Computed values

DFT (r2SCAN) predicts that Ti8NiPt8Ge8 [F-43m] has a ρ of 10.10 g/cm3 and a cohesive energy per atom of 5.63 eV per atom.

r²SCAN+rVV10 gives ordered GeTe0.5Se1.5 [Cmm2, orthorhombic] a ρ of 5.08 g/cm3, a ΔE vs. competing phases of 62 meV/atom and a cohesive energy per atom of 3.30 eV per atom.

r²SCAN+rVV10 gives AsCsP2Th2 [P-3m1, trigonal] a V/N of 31.4 Å³ per atom.

r²SCAN+U predicts that Li2NiO3 [Fddd, orthorhombic] has a K_0 of 134 GPa.

r²SCAN+rVV10 predicts that Al6C9Sb2TlZr6 [R-3m, rhombohedral] (spin polarisation off) has a V/N of 14.6 Å³ per atom.

DFT (r2SCAN) gives AuNNi3 [Cmcm, orthorhombic] a K_0 of 183 GPa.

DFT (r2SCAN) predicts that Cs2MgTe4Zn2 [Ibam, orthorhombic] has a formation enthalpy of -0.99 eV per atom.

DFT (r2SCAN) predicts that Zr6SiBr8Cl4 [P-1] has a ρ of 4.33 g/cm3, a ΔE vs. competing phases of 101 meV/atom and a cohesive energy per atom of 4.46 eV per atom.

r²SCAN+rVV10 predicts that As4FNa4Rh2 [P4/mnc, tetragonal] has a modulus of rigidity (G) of 32 GPa and an elastic modulus of 83 GPa.

DFT (PBEsol) predicts that Be15In2Ge15N32 [P1] has a K_0 of 193 GPa.

r²SCAN+rVV10, against HSE06's band edges gives an As substitutional on Se in Be3SSe2 [Cmc21, orthorhombic] a defect acceptor level above the valence band edge of 1.13 eV, a deepest defect level measured from the nearest band edge of 1.13 eV, a peak position of the acceptor luminescence band of 2.64 eV and a classical capture barrier height in the configuration coordinate diagram of 3.85 eV.

DFT (r2SCAN) gives ilmenite-type O3SiZn [R-3, rhombohedral] a ρ of 5.24 g/cm3, a ΔE vs. competing phases of 115 meV/atom and a cohesive energy per atom of 5.31 eV per atom. Measurements on it find a density of 5.253 g/cm³ (ilmenite, X-ray density, powder X-ray diffraction).

hybrid DFT (HSE06) predicts that NbS3-I [P-1] has a theoretical E_g of 1.09 eV. Experimentally, NbS3 (P-1) has a band gap of 1.0 eV (photoconduction edge).

DFT (PBEsol) gives Os3P2SiZr3 [P-62m, hexagonal] a theoretical E_g of 0.00 eV.

r²SCANh predicts that Ag16B15InO32 [P1, triclinic] has a theoretical E_g (direct) of 2.27 eV, a theoretical fundamental gap including spin–orbit effects of 2.21 eV, a ρ of 4.71 g/cm3 and a ΔE vs. competing phases of 92 meV/atom.

DFT (r2SCAN) predicts that Ta4Nb4NiBeSi2 [P4] has a ρ of 10.76 g/cm3, a ΔE vs. competing phases of 19 meV/atom, a cohesive energy per atom of 6.74 eV per atom and a Fermi-level density of states of 0.71 per eV per atom.

DFT (PBEsol) gives ordered Ba0.5Ca0.5Pt2 [F-43m, cubic] a theoretical E_g of 0.00 eV.

r²SCAN+rVV10 predicts that Cs2Te2 [Pbam, orthorhombic] has a V/N of 43.7 Å³ per atom.

DFT (PBEsol) predicts that N3PdW2 [P-6m2, hexagonal] has a K_0 of 318 GPa.

DFT (r2SCAN) gives K3Gd(BO3)2 [Pnma] a theoretical E_g of 4.14 eV.

DFT (r2SCAN) predicts that Hf2OsRu [Fm-3m, cubic] has a V/N of 17.0 Å³ per atom.

r²SCAN+rVV10 gives GeH2O6Te [P1, triclinic] a formation enthalpy of -1.25 eV per atom.

DFT (r2SCAN) gives C3PbTi4 [R-3m, rhombohedral] a ρ of 7.04 g/cm3, a ΔE vs. competing phases of 27 meV/atom, a cohesive energy per atom of 6.38 eV per atom and a Fermi-level density of states of 0.42 per eV per atom.

DFT (r2SCAN) predicts that Pt2SnSb [P-6m2] has a total magnetic moment per atom of 0.00 μ_B/atom.